- Mn2Te3Se in Pm: r²SCAN+rVV10 volume 24.9 Å³/atom
- Ba2Cu(AsO4)2 in P-1: r²SCAN+U volume 15.3 Å³/atom
- YBiCu2O2Se2 in P4mm: r²SCAN volume 16.8 Å³/atom
- HfCu3Si2 in C2/m: r²SCAN volume 13.8 Å³/atom
- La11Ru12C18 in I-43m: r²SCAN volume 16.1 Å³/atom
- CoGaGe in F-43m: r²SCAN volume 14.5 Å³/atom
- Sr2AgAl3 in Cm: r²SCAN volume 25.3 Å³/atom
- Li8La7Ge10 in Cmmm: r²SCAN volume 21.7 Å³/atom [expt.: volume 21.44 Å³/atom (200 K, diffraction)]
- CaWN3 in C2/m: r²SCAN volume 13.9 Å³/atom
- Rh7Ge in Fm-3m: r²SCAN volume 13.8 Å³/atom
- Fe3Ti(PO4)6 in R3: r²SCAN+U volume 13.8 Å³/atom
- CoPdSn4 in P4/mmm: r²SCAN volume 20.9 Å³/atom